orthorhombic intermetallic AgCu2Sn (100) surface [Pmn21], 6.7 Å film
functional: DFT (PBEsol)
work function Φ: 4.64 eV

orthorhombic SiO2 [C2221]
functional: DFT-LDA
a-axis length: 4.873 angstrom
b lattice parameter: 8.806 angstrom
lattice parameter c: 8.129 angstrom
calculated density: 2.288 g cm⁻³
average nearest-neighbor distance: 1.614 angstrom
smallest interatomic separation: 1.608 angstrom
experimental value: a = 5.034, b = 8.755, c = 8.212 Å (diffraction, on the paper's own axes), density 2.26 g/cm³ (α-tridymite, natural mineral)

rutile WO2 (100) surface [P42/mnm], 7.4 Å film
functional: BLYP
work function Φ: 5.75 eV
experimental value: WO2 (P21/c): work function 4.95 eV

rhombohedral aluminum antimonide AlSb [R-3m]
functional: optB88-vdW
average DOS within approximately ±0.2 eV of the Fermi level: 0.462 states/eV per atom
average v_F: 10.32 10⁵ m/s

tetragonal Cu2STe [P4mm], freestanding sheet, 3 layers
functional: PBE+D3(BJ)
cleavage energy E_cl: 0.88 J m-2

trigonal W2S2SeTe [P3m1], neutral tellurium vacancy, 24-atom cell, from the pure elements
functional: MACE-MPA-0+D3(BJ) (machine-learned potential)
E_form: 1.16 eV

rhombohedral KScSTe (11-20) surface [R3m], 6.1 Å film
functional: DFT (PBE)
VBM depth below vacuum: 4.28 eV

TaNb3C2S4, sheet
functional: r2SCAN meta-GGA
calculated bandgap: 0.00 eV

orthorhombic ZrSnSi2O8 [Immm]
functional: RPBE
ΔH_f: -2.12 eV atom⁻¹

monoclinic Ge3Si3N8 [Cc], oxygen at the nitrogen position (site 1 of 8), 1 in 16
functional: DFT (PBE)
a-axis length: 8.122 angstrom
b lattice parameter: 14.03 angstrom
lattice parameter c: 5.845 angstrom
average distance from the dopant site to its 3 nearest neighbors: 1.917 angstrom
ΔV_atom/V_atom: 1.597 %

monoclinic intermetallic Ti2Mo3 (100) surface [C2/m], 12.7 Å film
functional: DFT-LDA
remark: doubtful: it includes the strain energy of another functional's geometry
surface energy γ: 2.61 J m-2

monoclinic hafnium zirconium titanium nitride HfZrTi6N8 [P2/m]
functional: GFN1-xTB (tight binding)
isotropic shear modulus μ (Hill approximation): 116.3 GPa
aggregate Young's modulus Y (VRH): 298.4 GPa
highest Γ-point phonon frequency of the simulation cell: 480.7 1/cm
E_mix (ref. ZrTi3N4 and HfTi3N4, both R-3m): 5.089 meV/atom
Poisson's ratio from the Hill-averaged bulk and shear moduli: 0.282
v_L (polycrystal): 7.216 km s⁻¹

monoclinic cesium potassium indium arsenide Cs3K9In2As6 [Pm]
functional: DFT (PBE)
volume per atom: 36.5 Å³ per atom

monoclinic lead cadmium telluride Pb3CdTe4 (100) surface [C2/m], 21.9 Å film
functional: r2SCAN meta-GGA
VBM depth below vacuum: 4.25 eV

rhombohedral rubidium oxide Rb2O (10-11) surface [R-3m], 18.2 Å film
functional: DFT (PBEsol)
remark: doubtful: it includes the strain energy of another functional's geometry
surface energy γ: 0.20 J m-2

t-ZrO2 (100) surface, 10.9 Å film
functional: DFT (PBEsol)
remark: doubtful: it includes the strain energy of another functional's geometry
surface energy γ: 1.10 J m-2
experimental value: ZrO2 (tetragonal, P42/nmc): mean surface energy 0.9 J/m² (powder, nanostructure, surface enthalpy, nanocrystalline, area from XRD crystallite size, oxide melt solution calorimetry)